Simulation summary

We ran PBEsol on tetragonal BaLu$_2$O$_2$ (I4/mmm) and found that its mean atomic volume is 26.2 Å^3/atom.
We ran r²SCAN on β-HgS (F-43m) and found that its mean atomic volume is 26.2 Å^3/atom. Experimentally, it has a volume of 25.05 Å³/atom (diffraction).
We ran r²SCAN on tetragonal SrCaMgGa$_7$ (P$\bar{4}$m2) (superlattice with 2/2 periodicity) and found that its N(E) within ~0.4 eV of E$_F$ is 0.211 states/eV per atom.
When Ca2SiGeO6 (R-3m) (2 + 2 superlattice) is calculated with r²SCAN, the CBM effective mass is 0.32 m0.
When trigonal Mg$_4$ZnHgAs$_4$ (P3m1) (superlattice with 1/1 periodicity) is calculated with EV93, the median photon energy hν for optical transitions is 3.197 eV.
We ran r²SCAN on orthorhombic Hf$_2$Zr$_2$RuRh$_3$ (Amm2) (superlattice with 1/1 periodicity) and found that its Hf–neighbour distance averaged over the 5 closest atoms is 2.749 Å.
We ran r²SCAN+D4 on orthorhombic Au$_3$GaTe$_2$Se$_2$ (Fmm2) (superlattice with 1/1 periodicity) and found that its formation energy from the elements is -0.11 eV atom⁻¹.
We ran AM05 on tetragonal RuSn$_2$ (I4/mcm) (remark: doubtful: it includes the strain energy of another functional's geometry) and found that its formation energy from the elements is -0.18 eV atom⁻¹.
We ran PET-OMat-S (machine-learned potential) on hexagonal MnAl$_2$Ga (P6$_3$/mmc) and found that its G$_{VRH}$ is 41.78 GPa, its E$_{VRH}$ is 110.2 GPa, its elastic stiffness coefficient c$_{11}$ is 162.0 GPa, its elastic stiffness coefficient c$_{12}$ is 117.0 GPa, its elastic stiffness coefficient c$_{13}$ is 37.29 GPa and its elastic stiffness coefficient c$_{33}$ is 209.0 GPa.
When tetragonal FePtAuCu (I$\bar{4}$m2) is calculated with PBEsol, the formation energy from the elements is -0.04 eV atom⁻¹.
When monoclinic Al$_2$Si$_2$SbP (Pc) (superlattice with 2/2 periodicity) is calculated with r²SCAN, the formation energy from the elements is -0.22 eV atom⁻¹.
We ran r²SCAN+D3(BJ) on trigonal TaNbPt$_2$Se$_6$Te$_2$ (P3m1) (superlattice with 2/2 periodicity) and found that its formation energy from the elements is -0.55 eV atom⁻¹.